Computed values

CuAlF4 (space group I-4) was studied in DFT (PBEsol), where its mean electron mass equals 0.72 electron masses.
CdGa2S4 (space group P-42m) was studied in HSE03, where its mean electron mass equals 0.22 electron masses. When CdGa2S4 (I-4) is measured, the electron mass is 0.21 m_e (single crystal, along c, 10 K, analysis of measured exciton spectra).